Calculated properties

Calculations on cadmium replacing antimony (next to 1 Se and 5 Te) in a sheet of Bi2Sb2SeTe5 (on 1 of 4 sublattice sites) with GGA-PBE (remark: doubtful) yield a work function of 5.02 eV. Calculations on chromium replacing manganese in cubic MnAuSb in F-43m (on 1 of 8 sublattice sites) with PET-OMat-S (machine-learned potential) (remark: not the ground state) yield a substitution energy E_sub of 0.37 eV. Calculations on zinc-blende scandium nitride with GGA-PBE (remark: doubtful) yield an electron effective mass m* of 0.84 m0. With PW91, we obtain for the (0001) surface of AuAg3 in P63/mmc (4.8 Å film) (remark: doubtful) an electronic DOS in a window of about ±0.2 eV centered on the Fermi energy of 0.281 states/eV per atom. With PBE+rVV10L, we obtain for a (10-10) slab of trigonal ScInGa2O6 in P-3m1 (11.5 Å slab) (remark: doubtful: it includes the strain energy of another functional's geometry) a surface energy γ of 1.07 J m-2. With MACE-MPA-0+D3(BJ) (machine-learned potential), we obtain for triclinic Sn2GeSiO8 in P-1 a V/N of 10.4 Å³ per atom. With GGA-PBE, we obtain for monoclinic Cs3RbGa4S8 in C2 an electron effective mass m* of 0.33 m0. With LDA, we obtain for a sheet of ZrSe3 in P21/m (2 layers) (remark: doubtful) an electronic DOS in a window of about ±0.2 eV centered on the Fermi energy of 0.100 states/eV per atom. Calculations on tetragonal CdNi2O4 in I4_1/amd with GGA-PBE yield an electronic DOS in a window of about ±0.4 eV centered on the Fermi energy of 0.467 states/eV per atom, a spin polarization near E_F of 77.90 % and a largest on-site spin moment of 0.761 Bohr magnetons. With GGA-PBEsol, we obtain for a neutral Li vacancy (6-fold site) in Li2MnV3O8 in R3 (28-atom cell) a total spin moment per cell of 15 Bohr magnetons and a largest on-site spin moment of 4.208 Bohr magnetons. Calculations on a freestanding sheet of 1T'-molybdenum ditelluride (1 monolayer) with PBE+D3(BJ) yield an electronic DOS in a window of about ±0.2 eV centered on the Fermi energy of 0.260 states/eV per atom. Calculations on the neutral fluorine vacancy in cubic barium fluoride (periodic cell with 24 atoms) with PBEsol+D3 (remark: doubtful) yield a total spin moment per cell of 0.000 Bohr magnetons and a largest on-site spin moment of 0.000 Bohr magnetons. Calculations on Cl substituting for O in spinel LiTi2O4 in Fd-3m (12.5% Cl) with SCAN yield an electronic DOS in a window of about ±0.4 eV centered on the Fermi energy of 0.467 states/eV per atom. With GGA-PBEsol, we obtain for a (001) slab of bcc indium (5.7 Å slab) an electronic DOS in a window of about ±0.2 eV centered on the Fermi energy of 0.607 states/eV per atom. Calculations on Ga substituting for Mn in Ba2Mn2Bi2O in P63/mmc (8.33% Ga) with RPBE (remark: not the ground state) yield an electronic DOS in a window of about ±0.4 eV centered on the Fermi energy of 0.294 states/eV per atom, a spin polarization near E_F of -38.05 %, a total spin moment per cell of 53.09 Bohr magnetons and a largest on-site spin moment of 4.519 Bohr magnetons. Calculations on strontium replacing barium in orthorhombic Ba2ZrTiO6 in Amm2 (on 1 of 8 sublattice sites) with HSEsol yield a calculated widest band gap in the vicinity of the Fermi level of 4.279 eV and a calculated energy separation between the highest filled and lowest empty states of 4.279 eV. Measurements on undoped Ba2ZrTiO6 (alloy, Pm-3m) find a band gap of 3.3 eV (diffuse reflectance). Calculations on monoclinic SnGeBi4Te8 in Cm with PET-OMAD-S+D3(BJ) (machine-learned potential) yield an E_form of -0.21 eV/atom. With GGA-PBEsol, we obtain for PtAuSnGe7 in P1 an E_form of -0.05 eV/atom. Calculations on a thin (100)-oriented layer of K5Ba2Sb3 (film thickness ~9 Å, plane indexed on the ordered lattice, Na replacing the outermost K atoms) with r²SCAN yield an E_vac − E_CBM of 2.64 eV. With r²SCAN, we obtain for a (11-20) slab of rhombohedral MgScAlO4 in R3m (4.9 Å slab) a calculated direct band gap of 4.004 eV. Calculations on L10 iron platinum with PET-OMat-S (machine-learned potential) yield a V/N of 13.0 Å³ per atom. As measured, it has a volume of 13.70 Å³/atom (diffraction). Calculations on the (311) surface of NiSi2 in Fm-3m (8.1 Å film) with vdW-DF2 (remark: doubtful: it includes the strain energy of another functional's geometry) yield a surface energy γ of 0.74 J m-2. Calculations on tetragonal lithium aluminate in P4_12_12 with rigid-ion Morse (force field) yield a V/N of 10.0 Å³ per atom. As measured, LiAlO2 (P41212) has a volume of 10.52 Å³/atom (diffraction). Calculations on trigonal Si3C2Ge in P3m1 with MACE-MPA-0 (machine-learned potential) yield a G_VRH of 43.29 GPa, a Young's modulus (Voigt–Reuss–Hill average) of 113.1 GPa, an elastic stiffness coefficient c11 of 124.0 GPa, an elastic stiffness coefficient c12 of 47.64 GPa, an elastic stiffness coefficient c13 of 86.92 GPa and an elastic stiffness coefficient c33 of 285.6 GPa. With PBE+D3, we obtain for a neutral P-on-Si antisite in Si3P4 in I-43d (28-atom cell, Si-rich) (remark: doubtful: it includes the strain energy of another functional's geometry) a formation energy of 0.63 eV. Calculations on a (11-20) slab of trigonal PtSeTe in P3m1 (3.9 Å slab) with GGA-PBEsol yield an ionisation energy of 4.41 eV. With r²SCAN, we obtain for LiInTaNbN4 in F222 a calculated bandgap of 0.00 eV. With GGA-PBEsol, we obtain for a (010) slab of orthorhombic HfTiSi4 in Amm2 (7.2 Å slab) an electronic DOS in a window of about ±0.2 eV centered on the Fermi energy of 0.661 states/eV per atom. With GGA-PBEsol, we obtain for nitrogen replacing oxygen (site 2 of 6) in trigonal Mg3CdZn2O6 in P3m1 (16.7% N doping) a cell length a of 3.034 Å, a length of lattice vector c of 15.25 Å, an avg. dopant–NN distance (6 neighbors) of 2.167 Å and a relative change in mean atomic volume of 0.817 %. With LDA, we obtain for monoclinic In2AlGaN4 in Pm an average distance between Ga and its 4 nearest neighbours of 1.959 Å and an average distance between Al and its 4 nearest neighbours of 1.915 Å. With GGA-PBE, we obtain for the (100) surface of Na2Au in I4/mcm (14.8 Å film) a work function of 2.53 eV. Calculations on a freestanding sheet of monoclinic Mo2S3Se in Pm (number of layers: 2) with LDA yield a hole eff. mass (directional harmonic avg.) of 1.122 m0.